DFT results

At the MACE-MPA-0 (machine-learned potential) level, CeTi2Ga2Sb (P4mm) (remark: without LO-TO splitting) shows a highest Γ-point phonon frequency of 219 1/cm.
At the AM05 level, ThMn2 (P63/mmc) (ferromagnetic) shows a density of states within about 0.4 eV of the Fermi energy of 1.323 states/eV per atom, a near-E_F spin polarization of -4.82 % and a maximum site-projected spin moment of 1.723 Bohr magnetons.
According to PET-OMat-S (machine-learned potential), cubic Mn3Ga (Fm-3m) (remark: not the ground state) has a volume of 12 A^3/atom.
At the HSE06 hybrid DFT level, lithium aluminum oxide (LiAlO2) (P63/mmc) shows a calculated band-gap energy of 5.7 eV.
At the DFT (PBE) level, MgSnSTe (P4/mmm) shows a density of states within about 0.2 eV of the Fermi energy of 0.094 states/eV per atom.
According to MACE-MPA-0 (machine-learned potential), zinc-blende aluminum nitride has an empirically estimated Vickers hardness of 17.52 GPa, a v_L (polycrystal) of 10.66 km s⁻¹, a speed of sound (shear waves, polycrystal) of 6.043 km s⁻¹ and an elastic Debye temperature θ_D of 907.5 K. When AlN (P63mc) is measured, the longitudinal speed of sound is 10.4 km/s, the transverse speed of sound is 6.4 km/s (from the single-crystal elastic constants) and the Debye temperature is 950 K. When AlN (wurtzite, P63mc) is measured, the Knoop hardness is 1200 kgf/mm², or 11.77 GPa (300 K).
According to r2SCAN meta-GGA, AlH3 (R-3c) (at 3 GPa) (remark: without LO-TO splitting) has a highest Γ-point phonon frequency of 2094 1/cm.
According to PBE0+D4, w-BN (P63mc) (+1% uniaxial strain along [0001]) has a calculated minimum direct band gap of 10.70 eV. In the lab, BN (hexagonal layered, P63/mmc) shows a smallest direct gap of 6.36 eV (film, 300 K, photocurrent excitation spectroscopy).
At the AM05 level, InGaSTe (Pm) ((001) biaxial strain, ε = +0.8%) shows a volume of 30 A^3/atom.
According to GFN1-xTB (tight binding), CSi9 (R3m) (remark: doubtful: the gap is so narrow that the bands may be crossed or inverted) has a calculated band-gap energy of 0.1 eV.
According to DFT (PBEsol), BaPbZr2O6 (P4/mmm) has a volume of 14 A^3/atom.
At the PET-OMat-S (machine-learned potential) level, Mg3FeTe4 (P-4m2) shows an elastic Debye temperature θ_D of 189.8 K.
At the MACE-MPA-0 (machine-learned potential) level, LuTiSO6 (P312) shows a volume of 11 A^3/atom.
At the DFT-LDA level, Y3Sc2InAs6 (P3m1) shows a density of states within about 0.4 eV of the Fermi energy of 0.215 states/eV per atom.
At the DFT (PBE) level, LiPbN (P42/mmc) (remark: doubtful: it includes the strain energy of another functional's geometry) shows a ΔH_f of 0.2 eV/atom.
According to DFT (PBEsol), Ti4NbN5 (R-3m) has a volume of 10 A^3/atom.
According to rVV10, TaReMoP3 (Amm2) has a volume of 15 A^3/atom.
At the PET-MAD-S 1.6 (machine-learned potential) level, Al6AsSb5 (Cm) shows an elastic Debye temperature θ_D of 287.5 K.
At the SCAN level, LuSi2NbO8 (I-4m2) (+3% biaxial strain in (001), no Poisson relaxation) shows a calculated band-gap energy of 3.1 eV.
According to DFT (PBE), Sr2RuZrO6 (I4/m) has a total magnetic moment per atom of 0.2 μB/atom.
At the SevenNet-l3i5 (machine-learned potential) level, Pd3GaBiS2 (R-3m) shows a bulk modulus B_0 of 47 GPa.
At the optB88-vdW level, VTaSe4 (Cmmm) (+1.5% uniaxial strain along [001]) shows a density of states within about 0.2 eV of the Fermi energy of 0.706 states/eV per atom, a near-E_F spin polarization of 73.53 % and a maximum site-projected spin moment of 1.680 Bohr magnetons.
According to DFT (PBE), high tridymite (silicon dioxide) (-3% biaxial strain in (11-20), no Poisson relaxation) (remark: doubtful) has a harmonic mean of the directional hole effective masses of 1.495 m0 and a strain energy of 34.69 meV/atom.
According to GW (G₀W₀@PBE), GeSiO4 (C2) has a calculated minimum direct band gap of 7.426 eV.